Within r²SCAN, L10 FeNi (P4/mmm) is found to have an atomic volume of 11.2 A^3/atom. In experiments on FeNi (P4/mmm), the volume is 11.49 Å³/atom (diffraction). TiSiC₂ (P3m1, trigonal) was studied in GGA-PBEsol, where its atomic volume equals 11.6 A^3/atom. Within GGA-PBE, indium lithium oxide (In₃Li₅O₄) (C2/m, monoclinic) is found to have a density of 4.373 g/cm^3, a mean nearest-neighbour distance of 2.015 Å, a lattice parameter along the a axis of 8.480 Å, a lattice constant b of 6.670 Å, a cell parameter along the c axis of 6.099 Å and an interaxial angle β in the conventional cell of 102.7 deg. barium platinum oxide (BaPtO₂) (R-3m, rhombohedral) was studied in GGA-PBE, where its N(E) within ~0.2 eV of EF equals 1.925 states/eV per atom and its average electron speed at the Fermi level equals 1.217 10⁵ m/s. Co3Pt3Cu2 (R3m) was studied in MACE-MPA-0 (machine-learned potential) (remark: without LO-TO splitting), where its ω_max(Γ) equals 243 cm⁻¹. LiZn₅O₃F₅ (R3m, rhombohedral) was studied in vdW-DF2, where its theoretical lowest direct bandgap equals 1.848 eV. Fe₃CoPt₃Ni₅ intermetallic (Pmm2, orthorhombic) (+3% biaxial strain parallel to (001)) was studied in GGA-PBE, where its N(E) within ~0.4 eV of EF equals 0.837 states/eV per atom, its spin polarization ratio near the Fermi energy equals -56.53 % and its largest atomic spin magnetic moment equals 3.072 μB. Within GGA-PBEsol, hcp hafnium metal (P6₃/mmc, hexagonal) is found to have an atomic volume of 21.5 A^3/atom. In the lab, it shows a volume of 22.38 Å³/atom (diffraction). Within GGA-PBEsol, InGa₄N₂Sb₃ (R3m, rhombohedral) is found to have a density of 5.921 g/cm^3, a mean nearest-neighbour distance of 2.256 Å, a lattice parameter along the a axis of 3.923 Å, a cell parameter along the c axis of 49.69 Å and an average N-site bond length (4 nearest neighbors) of 2.217 Å. tetragonal tungstic oxide (P4/nmm, tetragonal) (+1.5% (001) biaxial strain, out-of-plane dimension fixed) was studied in GGA-PBEsol (remark: doubtful), where its orientationally averaged effective hole mass (harmonic average) equals 1.698 mₑ. Within GGA-PBE, barium strontium manganese oxide (BaSrMn₂O₆) (P-6m2, hexagonal) (FM spin arrangement) is found to have a largest atomic spin magnetic moment of 2.724 μB. vanadium platinum selenide (VPt₂Se₆) (C2/m, monoclinic) (-3% biaxial strain parallel to (001)) was studied in PBE+D3(BJ), where its N(E) within ~0.2 eV of EF equals 0.468 states/eV per atom, its spin polarization ratio near the Fermi energy equals 67.26 %, its largest atomic spin magnetic moment equals 1.332 μB, its ΔE vs. the undeformed cell equals 16.31 meV atom⁻¹ and its average in-plane stress (tensile positive) equals -4.215 GPa. Within PET-OMat-S (machine-learned potential), CrMoAl8 (C2/m) is found to have an atomic volume of 15.0 A^3/atom. SiS2-type beryllium dibromide was studied in LDA, where its theoretical energy band gap equals 4.94 eV. Within r²SCAN, orthorhombic Ti₃Sn (-1% [010] uniaxial strain) is found to have a lattice parameter along the a axis of 5.759 Å, a lattice constant b of 10.39 Å, a cell parameter along the c axis of 4.750 Å, a density of 6.127 g/cm^3, a mean nearest-neighbour distance of 2.831 Å and a minimum first-shell coordination distance d_min of Ti of 2.791 Å. When Ti3Sn (Cmcm) is measured, a = 5.87, b = 10.37, c = 4.76 Å (93 K, powder X-ray diffraction, on the paper's own axes). When unstrained Ti3Sn (P63/mmc) is measured, the density is 6 g/cm³. Cu₃Al intermetallic (P6₃/mmc, hexagonal) was studied in GGA-PBEsol, where its atomic volume equals 11.9 A^3/atom. Within LAK, NaAgO (I4/mmm) is found to have a formation energy per atom of -1.04 eV/atom. Within BLYP, PdNiGe2 (Pmn21) (remark: doubtful: it includes the strain energy of another functional's geometry) is found to have a formation energy per atom of -0.16 eV/atom. CuGe₂SnO₅ (P3m1, trigonal) (+0.75% [1-100] uniaxial strain) was studied in rev-vdW-DF2, where its atomic volume equals 14.8 A^3/atom. titanium orthosilicate (P6₃mc, hexagonal) was studied in GGA-PBEsol, where its electron effective mass equals 2.76 mₑ. Ruddlesden–Popper Ca₃Mn₂O₇ (Cmc2₁, orthorhombic) (+1.5% [001] uniaxial strain) was studied in GGA-PBEsol, where its electron effective mass equals 1.36 mₑ. Within GGA-PBEsol, NaCl-type calcium monoselenide (+1.12% shear deformation between [001] and [110]) (remark: without LO-TO splitting) is found to have an ω_max(Γ) of 182 cm⁻¹. As measured, unstrained CaSe (Fm-3m) has a highest zone-centre phonon of 168 cm⁻¹ (single crystal, infrared reflection). B11 TiAg was studied in PW91, where its theoretical energy band gap equals 0.00 eV. GdLiAl3 (I4mm) was studied in PW91, where its largest atomic spin magnetic moment equals 7.001 μB.